First-principles data

| formula | space group | system | theory | result | experimental value |
|---|---|---|---|---|---|
| Na6MgCH4Cl8 | F-43m | - | HSE06 | computed band gap Eg 6.36 eV | - |
| KAgO | I4/mmm | - | r²SCAN+rVV10 | cell volume per atom 21.4 Å³/atom | volume = 22.40 Å³/atom (diffraction) |
| CuTiS2 | Pm | - | r²SCAN+rVV10 | maximum atomic magnetic moment μ_max 0.78 μB; saturation magnetisation μ_0M_s 0.18 T; absolute value of the spin polarization at EF 99 %; energy of the lowest non-ferromagnetic order relative to the ferromagnetic state 8.3 meV per magnetic atom | - |
| double perovskite Ba2InNbO6 | - | - | HSE06 | computed band gap Eg 5.20 eV | - |
| TlAsF6 | R-3 | gap: G0W0 | the Bethe-Salpeter equation (on r²SCAN's bands, from G0W0's gap) | computed excitation energy of the lowest bright exciton (using the G0W0 quasiparticle gap) 7.48 eV | - |
| NaIO2F2 | P2/c | - | r²SCAN+rVV10 | E_form -1.50 eV atom⁻¹ | NaIO2F2 (phase not stated): formation enthalpy = -848.7 kJ/mol (single crystal, 298 K) |
| RbBaAs | F-43m | - | r²SCAN+rVV10 | magnetic moment per atom 0.00 μB/atom | - |
| LuOBr | P4/nmm | - | r²SCAN+rVV10 | cell volume per atom 19.4 Å³/atom | volume = 19.73 Å³/atom (293 K, diffraction) |